B3 zinc oxide by revPBE -> average volume per atom 12.7 A^3/atom [experiment: ZnO (P63mc): volume = 11.90 Å³/atom (298 K, diffraction)]
B2PN (P-4m2, no. 115) by GGA-PBE -> average volume per atom 8.8 A^3/atom
Al4P3As (P-4m2, no. 115) by GGA-PBEsol -> average volume per atom 21.1 A^3/atom
MoVC2 (P-3m1) by r2SCAN meta-GGA -> average volume per atom 9.9 A^3/atom
marshite (copper(I) iodide) by GGA-PBEsol -> average volume per atom 26.1 A^3/atom [experiment: volume = 29.08 Å³/atom (diffraction)]
TiMo2B6 (R-3m, no. 166) by PET-OMAD-S (machine-learned potential) -> average volume per atom 8.5 A^3/atom
rock-salt PbTe (Fm-3m) by TPSS -> average volume per atom 34.9 A^3/atom [experiment: volume = 33.90 Å³/atom (diffraction)]
TaTiRu2 (P4/mmm, no. 123) by GGA-PBE -> average volume per atom 15.3 A^3/atom